Computed values

## CoRhYP2 (I-4m2), in the CaRhCoP2 lattice
MS-PBEl results
net spin moment: 0.27 μ_B/atom

## AuZr2C (R-3m)
MACE-MPA-0 (machine-learned potential) results
Voigt–Reuss–Hill shear modulus: 65.01 GPa
Hill-averaged Young's modulus: 170.3 GPa
elastic stiffness c11: 233.0 GPa
elastic stiffness c12: 93.48 GPa
elastic stiffness c13: 112.2 GPa
elastic stiffness c33: 242.8 GPa

## SnZnKRb (P2_1/m), biaxially strained by +1.2% in the (001) plane
DFT-HSE06 results
computed band gap: 0.70 eV

## Hf2N (P-3m1)
MACE-MPA-0 (machine-learned potential) results
lowest ω_opt(Γ) (< 0 if imaginary): 107.3 cm^-1

## GaSn2CuO4 (C2/m)
DFT-HSE06 results
computed band gap: 1.88 eV

## Lu2S3 (Pnma), in the Sb2S3 lattice
PET-OMat-S+D3(BJ) (machine-learned potential) results
remark: without LO-TO splitting
maximum zone-center phonon frequency (no LO-TO splitting): 303 cm^-1
observed: Lu2S3 (R-3c): highest zone-centre phonon 312 cm⁻¹ (doped, highest Raman peak)

## Zn3MgO4 (Cmmm)
DFT-PBEsol results
computed minimum direct band gap: 1.252 eV
observed: Zn3MgO4 (alloy, P63mc): band gap 3.83 eV (film, optical absorption)

## BaLi2Se2 (I4/mmm)
DFT-PBEsol results
static ε_r: 17.3